* Ga2ScAlO6 (R3): rSCAN (remark: doubtful: it includes the strain energy of another functional's geometry) energy of mixing ΔE_mix (reference states: GaAlO3 and GaScO3, both in space group R3c) 15.34 meV per atom
* Ba2SrFe3O9 (P-3m1): DFT-PBEsol magnetic moment per atom 0.70 μ_B/atom
* SrMn2F6 (C2/m), Cr-on-Mn substitution (Cr_Mn), substituted fraction x = 1/8: DD-RSH-CAM (remark: not the ground state) calculated largest spacing between adjacent energy levels near the Fermi level 7.663 eV, calculated ε(lowest unoccupied) − ε(highest occupied) 7.663 eV, net spin magnetization integrated over the cell 39 μB, highest spin magnetic moment among all atomic sites 4.516 μB
* W2S3Te (P2/m), 2D form, thickness of 3 layers: HSE06+D3 (remark: doubtful) electron affinity χ 3.28 eV
* TaNb6 (I4/mmm): SevenNet-0 (machine-learned potential) V/N 18.3 Å3/atom
* NaCaP (F-43m): PET-OMat-S (machine-learned potential) K0 37 GPa
* BaPt2GeBi(100) slab (P21/m), slab thickness = 19.1 Å: DFT-HSE06 work function 3.59 eV
* La3AgSnS7 (P63), As-on-S substitution (As_S) (site 3 of 3), substituted fraction x = 1/28: DD-PBE0 calculated largest spacing between adjacent energy levels near the Fermi level 1.430 eV, calculated ε(lowest unoccupied) − ε(highest occupied) 1.057 eV, net spin magnetization integrated over the cell 1 μB, highest spin magnetic moment among all atomic sites 0.359 μB
* titanite-type CaGe2O5 (C2/c), Zn-on-Ge substitution (Zn_Ge) (6-fold site), substituted fraction x = 1/8: SevenNet-0+D3(BJ) (machine-learned potential) substitution energy E_sub 4.32 eV
* Hf6PdAs2 (P31m), Y-on-Hf substitution (Y_Hf) (4-fold site), substituted fraction x = 1/18: DFT-r2SCAN density of electronic states g(E) within roughly 0.4 eV on either side of the Fermi level 0.566 states/eV per atom
* CdCuSi2P4 (I-4): WC density of electronic states g(E) within roughly 0.4 eV on either side of the Fermi level 0.457 states/eV per atom
* Gd2S3 (Pnma): PET-OMat-S (machine-learned potential) V/N 22.3 Å3/atom; vs measured: volume 22.06 Å³/atom (293 K, diffraction)
* NbVIr6 (P-6m2): MACE-MPA-0 (machine-learned potential) ΔHf -0.49 eV atom⁻¹
* CuS2 (R-3m), neutral S-on-Cu antisite, 24-atom cell: DFT-r2SCAN density of electronic states g(E) within roughly 0.4 eV on either side of the Fermi level 0.353 states/eV per atom
* ZrSiP2 (Pm): DFT-r2SCAN density of electronic states g(E) within roughly 0.4 eV on either side of the Fermi level 0.081 states/eV per atom
* Ti2Nb5Mo (I4/mmm), W-on-Nb substitution (W_Nb) (14-fold site), substituted fraction x = 1/20: MS0 (remark: doubtful: it includes the strain energy of another functional's geometry) substitution energy E_sub -0.04 eV
* Zr8Zn7Cu (Fd-3m), far pair: r²SCAN+SOC density of electronic states g(E) within roughly 0.4 eV on either side of the Fermi level 0.633 states/eV per atom
* ZrAu2Al2(100) slab (P4/nmm), slab thickness = 4.1 Å: HISS calculated E_gap 0.00 eV
* TiVRu (I4mm), Nb-on-Ti substitution (Nb_Ti), substituted fraction x = 1/9: DFT-HSE06 density of electronic states g(E) within roughly 0.4 eV on either side of the Fermi level 0.334 states/eV per atom
* K2Pb2AsSb(11-20) slab (P3m1), slab thickness = 8.8 Å: DFT-r2SCAN surface formation energy 0.38 J/m2
* ScPtPdZn(100) slab (I-4m2), slab thickness = 8.2 Å: rMS-RPBEl density of electronic states g(E) within roughly 0.2 eV on either side of the Fermi level 0.531 states/eV per atom
* LaCuNiGe2 (P4/nmm), (100) surface, 6.3 Å film: DFT-r2SCAN density of electronic states g(E) within roughly 0.2 eV on either side of the Fermi level 0.700 states/eV per atom
* Y2Pd12BiSb (I4/mmm): rSCAN (remark: doubtful: it includes the strain energy of another functional's geometry) ΔHf -0.59 eV atom⁻¹
* La4YSe5 (I4/mmm), P-on-Se substitution (P_Se) (next to 6 La), substituted fraction x = 1/25: MACE-MPA-0 (machine-learned potential) substitution energy E_sub 0.39 eV